Computed values

formula & symmetry & case & theory & remark & result & measured \\
\hline
FeNi2Co2Pt4 & Cm & - & PBEsol+DMFT & - & calculated E$_{gap}$ 0.0 eV & - \\
Mn$_{4}$Co$_{2}$GaSi & P$\bar{4}$m2, #115 & - & GGA-PBEsol & doubtful & total magnetic moment per atom 0.6 μB per atom & - \\
CdMgSSe & Pmm2 & - & TM & doubtful: it includes the strain energy of another functional's geometry & ΔE$_{f}$ -1.0 eV atom⁻¹ & - \\
AlSiGe$_{2}$C$_{3}$N & Pm, #6 & - & LDA & - & calculated smallest direct gap 3.157 eV & - \\
SnBrI & Pnma, #62 & - & LAK & - & calculated E$_{gap}$ 2.8 eV & - \\
orthorhombic MnCoSi & Pnma, #62 & under biaxial strain of +2% in the (001) plane & AM05 & - & DOS within ~0.4 eV of E$_{F}$ 0.698 states/eV per atom; degree of spin polarisation around E$_{F}$ -22.48 %; maximum atom-resolved spin moment 2.835 μ_B & unstrained MnCoSi (TiNiSi type, Pnma): ordered moment = 2.6 μB (for Mn) \\
FeRu$_{4}$In$_{5}$ & P4/mmm, #123 & under 10 GPa & GGA-PBEsol & - & (V − V$_{0}$)/V$_{0}$ -5.155 % & - \\
Cr$_{2}$B$_{3}$ & Cmcm, #63 & - & SCAN & - & DOS within ~0.2 eV of E$_{F}$ 0.560 states/eV per atom & - \\
IrCr$_{2}$BiO$_{8}$ & Cmmm, #65 & - & LDA & - & calculated E$_{gap}$ 0.0 eV & - \\
Ag$_{3}$HfF$_{7}$ & Cm, #8 & [100] axis strained uniaxially by +2.4% & HSE & - & calculated E$_{gap}$ 3.5 eV & - \\
In$_{3}$GaP$_{3}$Sb & Cm, #8 & [010] axis strained uniaxially by -1.5% & PET-OMAD-S (machine-learned potential) & - & average volume per atom 26 Å³/atom & - \\
Cu2MgCl4 & Ama2 & - & BEEF-vdW & doubtful: this method may have relaxed the cell to another structure than the given one & average volume per atom 25 Å³/atom & - \\
HgInSbSe & R3m, #160 & - & WC & - & wavenumber of the lowest-lying optical phonon at the Brillouin zone centre (negative if imaginary) 22.16 cm⁻¹ & - \\
InAu$_{2}$Bi & Amm2, #38 & - & GGA-PBEsol & - & average volume per atom 24 Å³/atom & - \\
In$_{3}$AsS$_{3}$ & Cm, #8 & - & SCAN0 & - & calculated E$_{gap}$ 2.0 eV & - \\
TaNb$_{2}$W$_{4}$Cr & R$\bar{3}$m, #166 & - & r²SCAN & - & ΔE$_{f}$ 0.0 eV atom⁻¹ & - \\
Y$_{2}$NiZn & P2$_{1}$/m, #11 & [001] axis strained uniaxially by +0.8% & mBEEF & - & DOS within ~0.2 eV of E$_{F}$ 0.866 states/eV per atom & - \\
SnGeSeTe & R3m & - & LDA & doubtful & directionally averaged hole effective mass (harmonic mean) 0.194 m_e & - \\
LaTaN$_{2}$O & Fmmm, #69 & +1.5% biaxial (001) strain at constant perpendicular cell length & PBE0 & - & calculated E$_{gap}$ 2.2 eV & unstrained LaTaN2O (alloy, C2/m): band gap = 1.9 eV (optical measurement) \\
C$_{6}$H$_{8}$N$_{10}$O$_{10}$ & P$\bar{1}$, #2 & under biaxial strain of -1.6% in the (010) plane & r2SCAN+D3(BJ) & - & E$_{strained}$ − E$_{unstrained}$ 0.650 meV/atom; average in-plane stress (σ$_{xx}$ + σ$_{yy}$)/2 (tensile > 0) -0.676 GPa & - \\
Y$_{5}$Ga$_{4}$ & C2/m, #12 & constrained to the La$_{5}$Ga$_{4}$ lattice & r²SCAN & - & mean nearest-neighbour distance 2.991 Å; Y-site bond distance averaged over the first neighbor shell 3.463 Å & - \\
Cu$_{3}$NiTe$_{4}$ & P$\bar{4}$3m, #215 & - & GGA-PBEsol & - & DOS within ~0.2 eV of E$_{F}$ 0.637 states/eV per atom & - \\
HgCoC$_{4}$N$_{4}$Se$_{4}$ & I$\bar{4}$, #82 & - & PBEsol+SOC & - & total magnetic moment per atom 0.2 μB per atom & - \\
SrTiPb2O6 & F-43m & - & HSE & - & ΔE$_{f}$ -2.0 eV atom⁻¹ & - \\
TaNi6Cd & P4/mmm & -3% biaxial strain in the (001) plane & LDA & - & DOS within ~0.2 eV of E$_{F}$ 0.639 states/eV per atom; E$_{strained}$ − E$_{unstrained}$ 20.93 meV/atom; average in-plane stress (σ$_{xx}$ + σ$_{yy}$)/2 (tensile > 0) -10.25 GPa & - \\
Sn$_{2}$S$_{3}$Te & P3m1, #156 & - & HSE06+D3(BJ) & - & average volume per atom 24 Å³/atom & - \\
BaSn$_{2}$Te$_{3}$ & P$\bar{3}$m1, #164 & P3m1 chemical order, 33% hetero-pairs & GGA-PBEsol & - & average volume per atom 35 Å³/atom & - \\
La$_{3}$LuCo$_{4}$Sn$_{2}$ & Amm2, #38 & - & PET-OMat-S (machine-learned potential) & - & modulus of rigidity (Hill average) 32.09 GPa; Young's modulus (Voigt–Reuss–Hill average) 83.16 GPa; ν$_{H}$ 0.296; polycrystalline longitudinal sound velocity 3.674 km/s; transverse wave speed c$_{T}$ in a polycrystalline solid 1.979 km/s; Θ$_{D}$ (elastic) 236.2 K & - \\
VPd$_{7}$ & I4/mmm, #139 & under biaxial strain of +3% in the (110) plane & LAK & doubtful: the average over energy may be far from the value at the Fermi level itself, and can even change the other way & DOS within ~0.2 eV of E$_{F}$ 0.891 states/eV per atom & - \\
VNbWRu3 & P4mm & - & HSE & - & calculated E$_{gap}$ 0.0 eV & - \\
ZrIr2Si2 & I4/mmm & - & SevenNet-l3i5 (machine-learned potential) & - & elastic tensor component C$_{44}$ 56.41 GPa; ν$_{H}$ 0.359; polycrystalline longitudinal sound velocity 5.284 km/s; transverse wave speed c$_{T}$ in a polycrystalline solid 2.477 km/s; Θ$_{D}$ (elastic) 331.5 K & - \\
InGaAs$_{2}$ & Imma, #74 & - & GGA-PBEsol & - & ΔE$_{f}$ 0.0 eV atom⁻¹ & - \\